Simulation summary

Crystal; Space group; measured; Theory; Formation enthalpy [eV atom⁻¹]
ScMgIrPd; P4mm, #99; -; r²SCAN; -0.84
La5CTe4; I4, #79; -; r2SCAN+rVV10; -1.49
Au7Bi2; R-3m, #166; -; r²SCAN; 0.04
AcCr4Se8; R-3m, #166; -; r2SCAN+rVV10; -1.05
Mg2Pd3Sn; R-3m; -; r²SCAN; -0.55
Sc2HfCo3; P-3m1, #164; -; r²SCAN; -0.36
C14H14N2O4S; P-1; -; r2SCAN+rVV10; -0.16
Ba2MnGaSe5; Cmc21, #36; -; r2SCAN+rVV10; -1.46
Sr2Ca2Mn3FeO12; Pm, #6; -; r2SCAN+U; -2.43
RbCoH3; P63/mmc, #194; -; r²SCAN; -0.22
ordered Sr0.5Ca0.5In0.5Al0.5; F-43m, #216; -; r²SCAN; -0.34
ScPd2Au2; C2/m, #12; -; r²SCAN; -0.66
ordered W0.5Mo0.5Te0.5SeS0.5; P3m1, #156; -; r2SCAN+rVV10; -0.57
B2 YZn; Pm-3m, #221; formation enthalpy = -89.79 kJ/mol (powder, 298 K, zinc vapour pressure by dew point); r²SCAN; -0.39
NpNTe; P4/nmm, #129; -; r2SCAN+rVV10; -1.34
RbZnPS4; P21/m; -; r2SCAN+rVV10; -0.80
Au3Zn; Cmce; -; r²SCAN; -0.15
Cu2AlBr6; C2/m, #12; -; r2SCAN+U+rVV10; -0.79
Rb2Zn3PuF12; C2/m, #12; -; r2SCAN+U; -3.04
calcium thiosilicate (Ca2SiS4); Fddd, #70; -; r²SCAN; -1.72
TaNbAuZn; Cmm2, #35; -; r²SCAN; -0.11
Ba3(SH)4S; P-3m1, #164; -; r2SCAN+rVV10; -1.27
Y3ZnS; Pnma, #62; -; r2SCAN+rVV10; -1.05
Ba6AsS2I3; C2/m; -; r2SCAN+rVV10; -1.96